Calculated properties

compound & symmetry & case & theory & remark & result & experiment \\
\hline
ordered HgS0.25Se0.25Te0.5 & Cm & - & GGA-PBEsol & - & average Hg-site bond length (4 nearest neighbors) 2.720 Å & - \\
SnGe2SeTe2 & Cm & - & HSE06@PBE & - & computed energy band gap 0.51 eV & - \\
In$_{8}$P$_{3}$NAs$_{4}$ & #160 & - & GGA-PBEsol & doubtful & elastic stiffness coefficient c$_{44}$ 24.24 GPa; polycrystalline Poisson's ratio ν (Hill average) 0.306; Vickers hardness predicted by an empirical model 4.283 GPa; longitudinal wave velocity of the polycrystalline aggregate 4.323 km s⁻¹; speed of sound (shear waves, polycrystal) 2.284 km s⁻¹; Debye temperature (elastic) 258.9 K & - \\
ordered InSe0.125S0.125Te0.75 & Cmm2 & - & PBE0 & - & computed direct gap E$_{g}$,dir 1.123 eV & - \\
GeSb$_{2}$Te$_{4}$ & #119 & - & GGA-PBE & - & density ρ 6.091 g/cm^3; ⟨d$_{NN}$⟩ 3.021 Å; unit cell dimension a 6.101 Å; unit-cell edge length c 12.11 Å; Te-site bond distance averaged over the first neighbor shell 3.049 Å & GeSb2Te4 (stable, layered, R-3m): density = 6.467 g/cm³ (calculated from lattice parameters) \\
cubic BaZrO$_{3}$ & - & uniaxially strained by -2.4% along [111] & LDA & - & directionally averaged hole effective mass (harmonic mean) 1.197 m_e; strain energy 6.206 meV atom⁻¹; longitudinal stress in uniaxial tension (+) or compression (−) -5.662 GPa & - \\
BAl$_{3}$PSbAs$_{2}$ & #38 & - & PET-OMat-S (machine-learned potential) & - & heat of formation -0.24 eV per atom & - \\
Mg$_{3}$Sb$_{2}$ (magnesium antimonide) & #164 & in the Mg$_{3}$Bi$_{2}$ lattice & r²SCAN & - & bulk modulus B$_{0}$ 35 GPa & unstrained Mg3Sb2 (trigonal CaAl2Si2-type, P-3m1): bulk modulus = 38 GPa (300 K, equation of state fit to powder XRD) \\
ZnSnSe$_{2}$ (zinc tin selenide) & #99 & - & rev-vdW-DF2 & - & density of states N(E) averaged over approximately E$_{F}$ ± 0.4 eV 0.288 states/eV per atom & - \\
GaAl4Sb5 & Cm & +2.4% biaxial strain in the (100) plane, other dimensions held & LDA & - & directionally averaged hole effective mass (harmonic mean) 0.083 m_e & - \\
GaAl$_{2}$BSb$_{4}$ & #6 & - & GGA-PBE & - & average volume per atom 26.9 Å³ per atom & - \\
trigonal Te & #152 & - & PBE+D3(BJ) & - & unit cell dimension a 4.315 Å; unit-cell edge length c 5.972 Å; density ρ 6.600 g/cm^3; ⟨d$_{NN}$⟩ 2.914 Å; shortest interatomic distance involving Te 2.914 Å & a = 4.45, c = 5.91 Å (hexagonal (trigonal symmetry)), density = 6.24 g/cm³ (hexagonal-rhombohedral, 293 K) \\